Within PBEsol, Hf3ZrSe8 (Amm2) (-1% biaxial strain in the (001) plane) is found to have an atomic volume of 22.7 Å³ per atom.
Within r2SCAN, Mg2CdZnS4 (P4/mmm) is found to have an atomic volume of 18.1 Å³ per atom.
Ag2CoO2 (R-3m) was studied in PET-OMat-S (machine-learned potential), where its atomic volume equals 12.0 Å³ per atom.
Within LDA, HfTiSi4 (C2/m) is found to have an atomic volume of 14.7 Å³ per atom.
Within PET-OMat-S (machine-learned potential), Li2GaScO4 (C2/m) is found to have an atomic volume of 9.8 Å³ per atom.
Within LDA, hexagonal HgO ((0001)-plane biaxial strain: -1.5%) is found to have an atomic volume of 15.2 Å³ per atom. Experimentally, unstrained HgO (Imm2) has a volume of 16.13 Å³/atom (diffraction).
Ag3In3SnSb (Pmm2) (-1.2% strain applied along the [010] axis) was studied in PBEsol, where its atomic volume equals 22.9 Å³ per atom.
Within PET-OMat-S (machine-learned potential), Ge2BiSbTeSe4 (Cm) is found to have an atomic volume of 29.5 Å³ per atom.
ZrPdSn (F-43m) ((111)-plane biaxial strain: +1.5%) was studied in MACE-MPA-0 (machine-learned potential), where its atomic volume equals 22.1 Å³ per atom. Experimentally, unstrained ZrPdSn (F-43m) has a volume of 21.05 Å³/atom (diffraction).
Within PET-OMAD-S (machine-learned potential), hexagonal MgB2 (+3% strain applied along the [1-100] axis) is found to have an atomic volume of 9.7 Å³ per atom. In the lab, unstrained MgB2 (P6/mmm) shows a volume of 9.68 Å³/atom (diffraction).
Within PBEsol, ScN (P-6m2) is found to have an atomic volume of 11.4 Å³ per atom. Experimentally, ScN (Fm-3m) has a volume of 11.39 Å³/atom (diffraction).
Within PBE+U, BaMn3O4 (R-3c) is found to have an atomic volume of 14.9 Å³ per atom.